Within DFT (PBEsol), Al3 In1 Y6 Zn2 (I4mm) is found to have a density of states within about 0.4 eV of the Fermi level of 0.576 states/eV per atom, a shear modulus (Hill average) of 39.79 GPa, a Young's modulus (Hill average) of 99.91 GPa, a highest zone-centre vibration of the computed cell of 265.2 cm⁻¹, an energy of mixing from Y3ZnAl2 and Y3ZnIn2 in the P4/mmm structure of 5.468 meV/atom and a Poisson's ratio (Hill average) of 0.255.
In1 Sb1 Te2 (P4/mmm) was studied in MS-B86bl, where its volume equals 30.6 Å³ per atom.
Cu2 Mg1 Se3 Sn1 Te1 (Cm) was studied in DFT (PBEsol), where its lowest optical phonon at the zone centre (negative if imaginary) equals 48.17 cm⁻¹.
Al1 N2 V1 Zr2 (Imm2) (on the lattice of Ti2VAlN2) was studied in hybrid DFT (HSE06) (remark: doubtful: the average over energy may be far from the value at the Fermi level itself, and can even change the other way), where its density of states within about 0.2 eV of the Fermi level equals 0.412 states/eV per atom.
Within BEEF-vdW, Al1 Ca3 Ga2 O14 Si2 Ta1 (C2) is found to have a formation energy of -2.85 eV per atom.
Within PBEsol+DMFT, Mo1 Re1 S8 Sn2 (P3m1) is found to have a largest lasting moment of a d shell in the paramagnet of 0.064 μB, a largest instantaneous moment of a d shell of 1.760 μB and a mass enhancement of the quasiparticles of 1.025.
F1 Mg1 O2 Sb1 (P21/m) (+2% uniaxial strain along [001]) was studied in hybrid DFT (HSE06), where its theoretical band gap equals 4.39 eV.
Cd1 Cu2 O4 Zn1 (P-42m) was studied in PBEsol+DMFT, where its largest lasting moment of a d shell in the paramagnet equals 0.872 μB and its largest instantaneous moment of a d shell equals 0.947 μB.
Within DFT-LDA, Bi2 Br1 O4 Y1 (P4/mmm) is found to have a volume of 16.7 Å³ per atom. Measurements on it find a volume of 17.10 Å³/atom (diffraction).
Within rMS-RPBEl, Al1 Hg3 La1 (I4mm) is found to have a volume of 24.1 Å³ per atom.
Within DFT (r2SCAN), Co2 Nb1 Zn1 (Fm-3m) (+1.2% biaxial strain in the (001) plane) is found to have a density of states within about 0.2 eV of the Fermi level of 0.489 states/eV per atom, a mean Fermi velocity of 2.890 10⁵ m/s, a spin polarisation near the Fermi level of 62.97 %, a largest spin moment on one atom of 0.804 μB, an energy relative to the unstrained cell of 2.573 meV/atom and a mean in-plane stress, positive in tension of 2.765 GPa.
Within DFT (r2SCAN), Au2 Cd1 Zn1 (P4/mmm) is found to have a density of states within about 0.2 eV of the Fermi level of 0.231 states/eV per atom.
InGa2N2As (P3m1) (+3.6% biaxial strain in the (10-10) plane, other dimensions held) was studied in SevenNet-l3i5 (machine-learned potential) (remark: without LO-TO splitting), where its highest zone-center phonon frequency equals 467 cm⁻¹.
Within DFT (PBEsol), yttrium orthoaluminate (P3m1) is found to have a volume of 11.9 Å³ per atom. In experiments on YAlO3 (P63/mmc), the volume is 12.34 Å³/atom (diffraction).
Within PET-OMat-S (machine-learned potential), TiAl3-type VPt3 (-0.75% uniaxial strain along [110]) (remark: without LO-TO splitting) is found to have a highest zone-center phonon frequency of 178 cm⁻¹.
Ga5 P4 Sb1 (I-4m2) (on the lattice of In5P4Sb) was studied in HISS, where its theoretical smallest direct gap equals 0.275 eV.
Ag2 Al1 Ba1 Mg1 (I-4m2) was studied in DFT (PBEsol), where its volume equals 24.1 Å³ per atom.
Within DFT-LDA, SbInSe3 (R3c) (remark: doubtful) is found to have a mean electronic relative permittivity of 17.51 and a long-wavelength refractive index (mean over directions) of 4.185.
Hg1 S2 Sn1 (P3m1) (+1% uniaxial strain along [11-20]) was studied in hybrid DFT (HSE06), where its volume equals 30.7 Å³ per atom.
Br2 Cl1 I1 K4 (I-4) (+2.25% biaxial strain in the (001) plane) was studied in DFT (PBEsol), where its volume equals 48.8 Å³ per atom.
Cd1 Mg1 S1 Se1 (P3m1) (at 6 GPa) was studied in GW (G0W0 from PBE), where its theoretical band gap equals 3.21 eV.
Within DFT (PBEsol), Si5 Sn1 (Imm2) (remark: doubtful: the gap is so narrow that the bands may be inverted) is found to have a mean electron effective mass of 0.26 electron masses.
Within DFT (PBEsol), zinc sulphide (P3m1) (-1% biaxial strain in the (10-10) plane) (remark: without LO-TO splitting) is found to have a highest zone-center phonon frequency of 344 cm⁻¹. When unstrained ZnS (F-43m) is measured, the highest zone-centre phonon is 277.5 cm⁻¹ (16 K, Raman scattering).
Within r2SCAN+SOC, Au1 Cu4 (I4/m) (remark: doubtful: it includes the strain energy of another functional's geometry) is found to have a formation energy of -0.03 eV per atom.